Simulation summary

## MnSiO₃ clinopyroxene
DFT-r2SCAN results
bulk modulus: 94 GPa
lab value: bulk modulus 102 GPa (clinopyroxene P21/c)

## dwornikite (NiSO₄·H₂O)
DFT-PBE results
bulk modulus: 61 GPa
lab value: bulk modulus 60 GPa (monoclinic kieserite type (alpha), high-pressure crystallography)

## BaFeSi4O10 (space group P4/ncc)
BLYP, Reuss's bound, as under hydrostatic pressure results
bulk modulus: 74 GPa
lab value: bulk modulus 62 GPa (gillespite I (tetragonal), single crystal, isothermal, static compression)

## half-Heusler TiCoSb
BLYP results
bulk modulus: 124 GPa

## wurtzite GaN
r2SCAN+rVV10 results
bulk modulus: 201 GPa
lab value: bulk modulus 210 GPa (wurtzite, Brillouin scattering)

## Tl₃AsSe₃ (space group R3m)
B3LYP, Reuss's bound, as under hydrostatic pressure results
remark: it relaxed far from the starting structure
bulk modulus: 4 GPa

## AlB2-type ZrB₂
DFT (LDA) results
bulk modulus: 262 GPa
lab value: bulk modulus 215 GPa (AlB2 type)

## rock-salt AgCl
vdW-DF3-opt2 results
bulk modulus: 52 GPa
lab value: bulk modulus 44 GPa

## YBCO (Ba2YCu3O7)
BLYP, Reuss's bound, as under hydrostatic pressure results
bulk modulus: 82 GPa
lab value: bulk modulus 103 GPa (oxygen-deficient O7-δ, high-pressure X-ray diffraction)

## scheelite LiGdF₄
vdW-DF3-opt2 results
bulk modulus: 81 GPa
lab value: bulk modulus 76 GPa (Birch-Murnaghan fit)

## InVO₄ (space group Cmcm)
PBE+U, Reuss's bound, as under hydrostatic pressure results
bulk modulus: 73 GPa
lab value: bulk modulus 69 GPa (powder, synchrotron X-ray diffraction in a diamond-anvil cell)

## sillenite Bi₁₂GeO₂₀
HSE06+D3 results
bulk modulus: 69 GPa
lab value: bulk modulus 63.3 GPa

## rhombohedral V₂O₃
SCAN results
bulk modulus: 217 GPa
lab value: bulk modulus 167.82 GPa (α-Al2O3 type (trigonal), single crystal, 298 K, isothermal, Hill average, ultrasonic pulse)

## rock-salt ZrC
revPBE+D3 results
bulk modulus: 236 GPa
lab value: bulk modulus 206 GPa (298 K)

## A15 V₃Ge
r2SCAN+D3 results
bulk modulus: 204 GPa
lab value: bulk modulus 176.7 GPa (A15, 4 K, adiabatic)

## GdFeO₃ perovskite
r2SCAN, under hydrostatic pressure results
bulk modulus: 173 GPa
lab value: bulk modulus 182 GPa (GdFeO3-type perovskite, isothermal, from high-pressure compression)

## triclinic CuWO₄ (space group P1̄)
revTPSS, Reuss's bound, as under hydrostatic pressure results
bulk modulus: 70 GPa
lab value: bulk modulus 139 GPa

## V₂GeC MAX phase
revPBE results
bulk modulus: 174 GPa
lab value: bulk modulus 165 GPa (MAX phase)

## Ti2AlN (space group P63/mmc)
vdW-DF-cx results
bulk modulus: 164 GPa
lab value: bulk modulus 169 GPa (MAX phase)

## titanite (CaTiSiO₅) (space group C2/c)
HSEsol results
bulk modulus: 141 GPa
lab value: bulk modulus 131.4 GPa (titanite structure, A2/a, isothermal, high-pressure phase, fit to data above 3.6 GPa, K' fixed at 4, high-pressure X-ray diffraction)

## uvarovite (Ca₃Cr₂Si₃O₁₂)
r2SCANh results
bulk modulus: 166 GPa
lab value: bulk modulus 162 GPa (300 K, Brillouin scattering)

## rutile FeF2 (space group P42/mnm), on the r2SCAN+U structure
RPA results
bulk modulus: 107 GPa
lab value: bulk modulus 100 GPa

## AlB2-type CrB₂ (space group P6/mmm)
revTPSS results
bulk modulus: 268 GPa
lab value: bulk modulus 240.2 GPa (single crystal, 300 K, rectangular parallelepiped resonance)

## B27 FeB
BLYP results
bulk modulus: 252 GPa
lab value: bulk modulus 248 GPa (powder, X-ray diffraction in a diamond anvil cell to 24 GPa)